At the hybrid DFT (HSE06) level, Sb substituting for Te (site 2 of 3) in Cd6SSe2Te3 (Cm) (11.1% Sb) shows a theoretical widest gap near the Fermi level of 0.756 eV and a theoretical gap between filled and empty levels of 0.000 eV. According to HSE06+D3(BJ), As on the Se site (As_Se) (site 5 of 5) in ordered In₀.₃₇₅Ga₀.₆₂₅Se₀.₆₂₅S₀.₃₇₅ (P3m1, no. 156) (1-in-15 replacement) (remark: doubtful: the cell isn't fully relaxed) has a theoretical widest gap near the Fermi level of 1.490 eV and a theoretical gap between filled and empty levels of 0.000 eV. At the DFT (PBEsol) level, P substituting for S (next to 4 Cd) in MgCd4S2Se3 (Cm) (1 in 6) shows a theoretical widest gap near the Fermi level of 0.765 eV and a theoretical gap between filled and empty levels of 0.000 eV. According to hybrid DFT (HSE06), Pd on the Ti site (Pd_Ti) in LiNbO3-type magnesium titanium trioxide (1-in-8 replacement) has a theoretical widest gap near the Fermi level of 3.461 eV and a theoretical gap between filled and empty levels of 3.461 eV. In experiments on undoped MgTiO3 (R-3), the band gap is 3.7 eV (298 K). According to HSE06+D3(BJ), P on the S site (P_S) (site 1 of 2) in In₃Ga₃S₂Te₄ (Cm, no. 8) (1-in-6 replacement) has a theoretical widest gap near the Fermi level of 1.002 eV and a theoretical gap between filled and empty levels of 0.000 eV. At the hybrid DFT (HSE06) level, CaTl₂HgF₆ (P1, no. 1) shows a theoretical widest gap near the Fermi level of 4.522 eV and a theoretical gap between filled and empty levels of 4.522 eV. At the hybrid DFT (HSE06) level, Ca substituting for Mg (site 2 of 2) in MgS (Pmmn) (1 in 24) shows a theoretical widest gap near the Fermi level of 4.380 eV and a theoretical gap between filled and empty levels of 4.380 eV. According to hybrid DFT (HSE06), Co on the Al site (Co_Al) in AgCdAlTe₃ (Cm, no. 8) (1-in-6 replacement) (remark: doubtful: the moment doesn't fit the electron count, so bands are partly filled on this k-mesh) has a theoretical widest gap near the Fermi level of 1.290 eV, a theoretical gap between filled and empty levels of 0.000 eV, a net spin moment of the cell of 3 μB and a largest spin moment on one atom of 2.585 μB. At the WC level, O substituting for N in a sheet of AlB2N3 (16.7% O) shows a theoretical widest gap near the Fermi level of 1.944 eV and a theoretical gap between filled and empty levels of 1.011 eV. At the DFT (r2SCAN) level, a neutral Te-on-Cd antisite (site 3 of 4) in Cd4Zn2S5Te (Cm) (24-atom cell) shows a theoretical widest gap near the Fermi level of 0.705 eV and a theoretical gap between filled and empty levels of 0.705 eV. At the HISS level, Ge on the Si site (Ge_Si) in MgCu₂SiSe₃Te (Cm, no. 8) (1-in-4 replacement) shows a theoretical widest gap near the Fermi level of 2.028 eV and a theoretical gap between filled and empty levels of 2.028 eV. At the HSEsol level, a neutral Cu interstitial (Cuᵢ) in H₄MnO₂Cl₂ (C2/m, no. 12) (36-site supercell) (remark: not the ground state; doubtful: the moment doesn't fit the electron count, so bands are partly filled on this k-mesh) shows a theoretical widest gap near the Fermi level of 3.855 eV, a theoretical gap between filled and empty levels of 0.000 eV, a net spin moment of the cell of 19.25 μB and a largest spin moment on one atom of 4.531 μB. At the hybrid DFT (HSE06) level, Ga on the Sn site (Ga_Sn) (next to 4 Si) in SnGe₂Si₄ (Cm, no. 8) (1-in-6 replacement) shows a theoretical widest gap near the Fermi level of 0.411 eV and a theoretical gap between filled and empty levels of 0.000 eV. At the HISS level, Ge on the Al site (Ge_Al) in aluminium trifluoride (Pm-3m, no. 221) (1-in-16 replacement) shows a theoretical widest gap near the Fermi level of 5.811 eV, a theoretical gap between filled and empty levels of 2.689 eV, a net spin moment of the cell of 1 μB and a largest spin moment on one atom of 0.367 μB. When undoped AlF3 (R-3c) is measured, the band gap is 11.0 eV (approximate value). According to DFT (r2SCAN), Na on the Ta site (Na_Ta) in M-type gadolinium orthotantalate (C2/c, no. 15) (1-in-4 replacement) (remark: doubtful: the cell isn't fully relaxed) has a theoretical widest gap near the Fermi level of 3.007 eV and a theoretical gap between filled and empty levels of 0.941 eV. At the HISS level, a neutral Sb-on-As antisite (Sb_As) (site 3 of 3) in Ga₇P₃As₃Sb (Cm, no. 8) (42-site supercell) shows a theoretical widest gap near the Fermi level of 0.901 eV and a theoretical gap between filled and empty levels of 0.901 eV. According to HISS, MgSnPAs (I2₁2₁2₁, no. 24) has a theoretical widest gap near the Fermi level of 2.156 eV and a theoretical gap between filled and empty levels of 2.156 eV. According to DFT (r2SCAN), a neutral Cd-on-Te antisite (Cd_Te) (site 3 of 3) in ordered Cd₀.₂₅Zn₀.₇₅S₀.₆₂₅Te₀.₃₇₅ (P3m1, no. 156) (48-site supercell) has a theoretical widest gap near the Fermi level of 0.217 eV and a theoretical gap between filled and empty levels of 0.217 eV. According to hybrid DFT (HSE06), Y₂Se₂Te (Immm, no. 71) has a theoretical widest gap near the Fermi level of 2.213 eV and a theoretical gap between filled and empty levels of 2.213 eV. At the DFT (r2SCAN) level, P on the Si site (P_Si) (site 2 of 4) in ordered Ge₀.₆Si₀.₄ (Imm2, no. 44) (1-in-20 replacement) shows a theoretical widest gap near the Fermi level of 0.616 eV and a theoretical gap between filled and empty levels of 0.000 eV. As measured, Ge0.6Si0.4 (alloy, amorphous) has an optical gap of 1.41 eV (film, hydrogenated alloy). According to DFT (PBEsol), W on the Ag site (W_Ag) in orthorhombic AgCNS (1-in-8 replacement) has a theoretical widest gap near the Fermi level of 1.129 eV. As measured, AgCNS (C2/c) has a band gap of 3.4 eV (powder, nanostructure, diffuse reflectance). According to hybrid DFT (HSE06), As on the S site (As_S) (4-fold site) in YCuS₂ (Pnma, no. 62) (1-in-16 replacement) has a theoretical widest gap near the Fermi level of 1.831 eV and a theoretical gap between filled and empty levels of 0.000 eV. At the HSE06+D3(BJ) level, Bi substituting for Se in 1T-SnSe2 (P-3m1) (1 in 18) shows a theoretical widest gap near the Fermi level of 0.314 eV and a theoretical gap between filled and empty levels of 0.000 eV. When undoped SnSe2 (CdI2 type, P-3m1) is measured, the band gap is 0.97 eV (single crystal, 300 K, indirect, forbidden transitions, optical absorption edge). At the rVV10 level, O on the Se site (O_Se) in tetradymite-type Bi₂Se₂Te (1-in-14 replacement) shows a theoretical widest gap near the Fermi level of 0.590 eV and a theoretical gap between filled and empty levels of 0.590 eV. In experiments on undoped Bi2Se2Te (alloy, R-3m), the band gap is 0.25 eV (ARPES at 10-80 K).